DFT-PBEsol run on tetragonal Sr2TiMoO6 in I4/m, no. 87, +1% (110) biaxial strain finished: density of states N(E) averaged over approximately EF ± 0.2 eV = 0.326 states/eV per atom, largest single-site spin moment (m_max) = 0.000 μB, strain energy = 3.106 meV atom⁻¹, mean in-plane stress σ∥ (positive = tensile) = 3.972 GPa
optB88-vdW run on trigonal AuCuSn2 in P-3m1, no. 164, uniaxial strain ∥ [1-100]: +1.5% finished: density of states N(E) averaged over approximately EF ± 0.2 eV = 0.318 states/eV per atom
DFT-PBE run on Heusler TiCo2Mn in Fm-3m, no. 225 finished: density of states N(E) averaged over approximately EF ± 0.2 eV = 0.490 states/eV per atom, largest single-site spin moment (m_max) = 3.121 μB
DFT-PBEsol run on orthorhombic ordered NbAs0.5P0.5 in Imm2, no. 44, under biaxial strain of +1% in the (001) plane, other dimensions fixed (remark: doubtful) finished: density of states N(E) averaged over approximately EF ± 0.2 eV = 0.188 states/eV per atom
DFT-r2SCAN run on tetragonal In2O3 in P-4m2, no. 115 finished: density of states N(E) averaged over approximately EF ± 0.2 eV = 0.193 states/eV per atom
DFT-PBE run on orthorhombic WTiSi2 in Imm2, no. 44 finished: density of states N(E) averaged over approximately EF ± 0.2 eV = 0.357 states/eV per atom, mean Fermi velocity ⟨vF⟩ = 5.333 10⁵ m/s
PBEsol+U run on cubic GdPt4In in F-43m, no. 216, +1.5% (001) biaxial strain finished: density of states N(E) averaged over approximately EF ± 0.2 eV = 0.550 states/eV per atom, spin polarization near the Fermi level = 6.51 %, largest single-site spin moment (m_max) = 6.893 μB
PW91 run on hexagonal Ni6Si2Ge in P-6, no. 174 finished: density of states N(E) averaged over approximately EF ± 0.2 eV = 0.306 states/eV per atom
rVV10 run on rhombohedral CdSiSeTe2 in R3m, no. 160, -3.6% (0001) biaxial strain (remark: doubtful: the k-mesh, or the interpolation on it, may be too coarse) finished: density of states N(E) averaged over approximately EF ± 0.2 eV = 0.449 states/eV per atom
DFT-PBEsol run on FeNi3 in Pmmm finished: density of states N(E) averaged over approximately EF ± 0.2 eV = 1.017 states/eV per atom, mean Fermi velocity ⟨vF⟩ = 2.735 10⁵ m/s, spin polarization near the Fermi level = -68.19 %, largest single-site spin moment (m_max) = 2.686 μB [observed: FeNi3 (Pm-3m): ordered moment 2.97 μB (for Fe, neutron diffraction)]
DFT-PBEsol run on rhombohedral ordered Sn0.125Ge0.875 in R3m, no. 160, -1.5% (0001) biaxial strain finished: density of states N(E) averaged over approximately EF ± 0.2 eV = 0.062 states/eV per atom, strain energy = 5.293 meV atom⁻¹, mean in-plane stress σ∥ (positive = tensile) = -2.238 GPa
DFT (LDA) run on cubic Ni in Fd-3m, no. 227 (remark: doubtful) finished: density of states N(E) averaged over approximately EF ± 0.2 eV = 2.039 states/eV per atom
DFT-PBEsol run on Pd3Cu3Sn2 in R3m finished: density of states N(E) averaged over approximately EF ± 0.2 eV = 0.344 states/eV per atom
DFT (LDA) run on trigonal ordered Ge0.5Si2Sn0.5C2 in P3m1, no. 156 (remark: doubtful) finished: density of states N(E) averaged over approximately EF ± 0.2 eV = 0.192 states/eV per atom
DFT (LDA) run on Cu2Cr2PAs in P4mm, +1.8% shear strain between [110] and [001] finished: density of states N(E) averaged over approximately EF ± 0.2 eV = 0.476 states/eV per atom, spin polarization near the Fermi level = 2.36 %, largest single-site spin moment (m_max) = 2.826 μB
DFT-PBE run on B2 ZrRu in Pm-3m finished: density of states N(E) averaged over approximately EF ± 0.2 eV = 0.314 states/eV per atom, mean Fermi velocity ⟨vF⟩ = 6.581 10⁵ m/s
DFT-PBE run on ZrPbPBr, two-dimensional (2D) nanosheet, strained +0.8% along both in-plane axes finished: density of states N(E) averaged over approximately EF ± 0.2 eV = 0.400 states/eV per atom, strain energy = 1.008 meV atom⁻¹, average in-plane stress (tensile positive) = 0.690 N/m
PBE+D3(BJ) run on trigonal Au2Cu in P-3m1, no. 164 finished: density of states N(E) averaged over approximately EF ± 0.2 eV = 0.290 states/eV per atom, mean Fermi velocity ⟨vF⟩ = 11.27 10⁵ m/s
DFT (LDA) run on L10 NiFe, +1% (001) biaxial strain finished: density of states N(E) averaged over approximately EF ± 0.2 eV = 0.684 states/eV per atom, mean Fermi velocity ⟨vF⟩ = 4.105 10⁵ m/s, spin polarization near the Fermi level = -30.21 %, largest single-site spin moment (m_max) = 2.470 μB [observed: unstrained Fe0.5Ni0.5 (alloy, Fm-3m): ordered moment 2.6 μB (for Fe, neutron diffraction and magnetometry)]
MS2 run on tetragonal LaPd2Ge2 in I4/mmm, no. 139, constrained to the LaNi2Ge2 lattice finished: density of states N(E) averaged over approximately EF ± 0.2 eV = 0.495 states/eV per atom
DFT-PBE run on tetragonal AlCo in P4/nmm, no. 129 finished: density of states N(E) averaged over approximately EF ± 0.2 eV = 0.699 states/eV per atom, mean Fermi velocity ⟨vF⟩ = 3.273 10⁵ m/s, spin polarization near the Fermi level = -33.34 %, largest single-site spin moment (m_max) = 1.206 μB
DFT-PBEsol run on hexagonal RhCu in P-6m2, no. 187, +1% (0001) biaxial strain finished: density of states N(E) averaged over approximately EF ± 0.2 eV = 1.382 states/eV per atom, mean Fermi velocity ⟨vF⟩ = 2.707 10⁵ m/s, spin polarization near the Fermi level = -12.78 %, largest single-site spin moment (m_max) = 0.234 μB, strain energy = 2.942 meV atom⁻¹, mean in-plane stress σ∥ (positive = tensile) = 4.098 GPa
rSCAN run on B2 NiMn, at 5 GPa finished: density of states N(E) averaged over approximately EF ± 0.2 eV = 0.565 states/eV per atom, mean Fermi velocity ⟨vF⟩ = 4.427 10⁵ m/s, spin polarization near the Fermi level = -45.79 %, largest single-site spin moment (m_max) = 3.725 μB
DFT-PBEsol run on rhombohedral AsMn2SbO6 in R3m, no. 160, -1.5% (0001) biaxial strain finished: density of states N(E) averaged over approximately EF ± 0.2 eV = 0.142 states/eV per atom, spin polarization near the Fermi level = 100 %, largest single-site spin moment (m_max) = 3.682 μB